## TaSi5C5Sn (P3), +1.5% uniaxial strain parallel to [11-20]
PET-OMat-S (machine-learned potential) results
atomic volume: 12.5 A^3/atom

## PdRhCo4Pt2 intermetallic (P2/m)
MACE-MPA-0 (machine-learned potential) results
atomic volume: 13.5 A^3/atom

## cubic zirconium(III) nitride
GGA-PBE results
atomic volume: 12.1 A^3/atom
measured: volume 11.99 Å³/atom (diffraction)

## SnSi2Ge3 (I-4m2)
GGA-PBEsol results
atomic volume: 23.4 A^3/atom

## Pd5PbGe (palladium lead germanide) (R3m)
GGA-PBE results
atomic volume: 17.8 A^3/atom

## GeSc2TiO6 (R3)
PET-OMAD-S+D3(BJ) (machine-learned potential) results
atomic volume: 11.4 A^3/atom

## Mg3Sb2 (trimagnesium diantimonide) (P-3m1), +0.8% uniaxial strain parallel to [0001]
PET-OMat-S (machine-learned potential) results
atomic volume: 26.7 A^3/atom
measured: unstrained Mg3Sb2 (P-3m1): volume 26.18 Å³/atom (diffraction)

## Zr2TiMoN4 (zirconium titanium molybdenum nitride) (I-4m2)
PET-OMAD-S (machine-learned potential) results
atomic volume: 10.7 A^3/atom

## NaGe2N3 (Cmc21), -2.25% uniaxial strain along [010]
GGA-PBE results
atomic volume: 12.5 A^3/atom

## Al2NP (P-3m1)
r²SCAN results
atomic volume: 11.6 A^3/atom

## BeZnS2 (P3m1), +1.5% biaxial strain in the (0001) plane
GGA-PBE results
atomic volume: 17.7 A^3/atom

## InGa3Se3S (P3m1), (0001) plane strained biaxially by +0.75%
PET-OMAD-S+D3(BJ) (machine-learned potential) results
atomic volume: 23.4 A^3/atom

## PdNiSi2 (palladium nickel silicide) (Pmn21)
GGA-PBE results
atomic volume: 13.7 A^3/atom

## LaYO3 (P3m1), +1.5% uniaxial strain along [0001]
GGA-PBE results
atomic volume: 15.4 A^3/atom

## HfV2O6 (hafnium vanadium oxide) (C222)
PET-OMat-S (machine-learned potential) results
atomic volume: 20.7 A^3/atom

## NbW2 intermetallic (Fmmm)
GGA-PBEsol results
atomic volume: 16.2 A^3/atom

## PdCoSi2 (P21/m)
DFT-LDA results
atomic volume: 12.7 A^3/atom

## CoNi2Cu2 intermetallic (R3m), under 5 GPa
GGA-PBEsol results
atomic volume: 10.5 A^3/atom

## Sc2AlGaO6 (scandium aluminum gallium oxide) (R-3), under 15 GPa
GGA-PBE results
atomic volume: 9.7 A^3/atom

## Ge3Si3N8 (P31c)
r²SCAN results
atomic volume: 11.3 A^3/atom

## NaScHf2O6 (sodium scandium hafnium oxide) (I-42m)
GGA-PBE results
atomic volume: 12.5 A^3/atom

## α-SnSe (Pnma), -0.8% biaxial strain in the (100) plane
DFT-LDA results
atomic volume: 25.3 A^3/atom
measured: unstrained SnSe (Fm-3m): volume 27.27 Å³/atom (diffraction)

## Ni4SiGe3 (Pm)
r²SCAN results
atomic volume: 12.9 A^3/atom

## hexagonal PtSn, +2% uniaxial strain parallel to [11-20]
PET-OMat-S (machine-learned potential) results
atomic volume: 20.9 A^3/atom
measured: unstrained PtSn (P63/mmc): volume 19.78 Å³/atom (diffraction)